Computed values

PbHgF3 in C2/m | HSE06 | calculated energy band gap 3.39 eV
BaCu2ThSe4 in P-3m1 | r2SCAN | clamped-ion permittivity ε_∞ computed with the r2SCAN functional 8.99
cerium uranium oxide Ce4U3O12 in P-3m1 | r2SCAN+U | E_form -3.72 eV atom⁻¹
rubidium tungsten fluoride RbWF7 in R3m | PBE | ρ 2.41 g/cm3 | formation energy with respect to competing phases 34 meV/atom | atomization energy per atom 4.68 eV atom⁻¹
PdIn4Br4 in P-43m | HSE06 | calculated energy band gap 1.34 eV
GdPtBe intermetallic in Pnma | r2SCAN (remark: the magnetic order is undecided) | magnetic moment per atom 2.48 μB per atom
RbBF4 in I41/amd | an optimally tuned hybrid (PBE-based, with a spin-orbit correction) | excess of the minimum direct energy gap over E_g as predicted by the optimally tuned hybrid 0.00 eV
europium iridium phosphide EuIr2P2 in I4/mmm | r2SCAN | E_form -0.96 eV atom⁻¹
Li in P6/mmm | PBE | E_form 0.01 eV atom⁻¹
cerium boride CeB6 in Pm-3m, without spin polarization | r2SCAN | ρ 4.90 g/cm3 | atomization energy per atom 6.43 eV atom⁻¹ | Fermi-level density of states 0.79 per eV per atom; vs expt.: CeB6 (Pm-3m): density 4.797 g/cm³
lead magnesium selenide Pb2Mg5Se7 in C2/m | r2SCAN+rVV10 | magnetic moment per atom 0.00 μB per atom
iron vanadium molybdenum oxide Fe3V3Mo2O18 in P21/m | r2SCAN | E_form -2.11 eV atom⁻¹
chromium oxide CrO2 in Pbcn | r2SCAN+U | volume per atom 9.4 Å3/atom; vs expt.: CrO2 (P42/mnm): volume 9.50 Å³/atom (diffraction)
lithium barium magnesium telluride Li2BaMg2Te4 in C222 | PBEsol | E_form -1.05 eV atom⁻¹
V2O4H in Pmc21 | r2SCAN+U+rVV10 | volume per atom 9.6 Å3/atom
LaGdCu7 intermetallic in Cmc21 | PBE | E_form -0.16 eV atom⁻¹
ordered Cs0.5Li0.5AsO3 in P1 | an optimally tuned hybrid (PBE-based) | short-range HFX fraction α_SR (tuned) 31.4 % | mean-square spread of the Wannier orbital chosen for optimal tuning 1.17 Å²
lithium niobium oxide LiNb2O4 in P-3m1 | r2SCAN | magnetic moment per atom 0.00 μB per atom
Zr4P3 in R-3m | r2SCAN+rVV10 | volume per atom 19.8 Å3/atom
manganese oxide Mn7O12 in P-1 | r2SCAN | ρ 4.76 g/cm3 | formation energy with respect to competing phases 21 meV/atom | atomization energy per atom 5.01 eV atom⁻¹
GdSn3 in Pm-3m | PBE | volume per atom 26.5 Å3/atom; vs expt.: volume 25.46 Å³/atom (diffraction)
vanadium osmium silicide V2OsSi in P42/mmc | r2SCAN | E_form -0.47 eV atom⁻¹
Sb3AsS6 in P-1 | HSE06 | calculated smallest direct gap 2.47 eV
B5CN in C2 | PBE | magnetic moment per atom 0.00 μB per atom